Compound, Space group, Case, Functional, Remark, Result, experiment
double perovskite Ba2MnMoO6, Fm-3m, -, DFT-PBE, doubtful, mean Mn-site bond distance (CN = 6) 2.153 angstrom, -
SrV3O7, Pmmn, -, PBE+U, -, max. atomic spin moment ms 1.070 μB, -
ScNbFe4, No. 187, P = 7.5 GPa, revPBE, -, N(E) within ~0.4 eV of EF 1.033 states/eV per atom; spin polarisation in the vicinity of the Fermi level -4.01 %; max. atomic spin moment ms 1.682 μB, -
AuO2F6, P-1, at 4 GPa, r²SCAN+D3(BJ), -, maximum distance from O to its first-shell neighbors 1.163 angstrom; (V − V0)/V0 -10.24 %, -
Sr3Fe2O5, No. 71, -, optB86b-vdW, -, magnetization M 0.50 μ_B/atom, -
HfTi3O8, No. 3, biaxially strained by +2% in the (001) plane, DFT-PBE, doubtful, conduction-band effective mass 3.30 m_0, -
Ca3SnI8, No. 156, biaxially strained by -1% in the (0001) plane, DFT (LDA), -, atomic volume 37.3 A^3/atom, -
GaAl2N3, No. 156, "ordered, space group P3m1, 17% unlike pairs", HSE06@PBE, -, theoretical Eg^dir 4.294 eV, "GaAl2N3 (alloy, P63mc): band gap 4.87 eV (film, optical transmittance and reflectance)"
WTiO4, Cmmm, -, DFT-PBE, -, bulk modulus K 231 GPa, -
TiWCoAl5, No. 123, -, DFT (LDA), -, formation energy per atom -0.20 eV atom⁻¹, -
Ni3AuAg2, No. 164, -, MACE-MPA-0 (machine-learned potential), without LO-TO splitting, highest-frequency Γ mode without LO–TO splitting 186 1/cm, -
CoIr, No. 129, "ordered, space group P4/nmm, 50% unlike pairs", PET-OMat-S (machine-learned potential), -, atomic volume 12.7 A^3/atom, -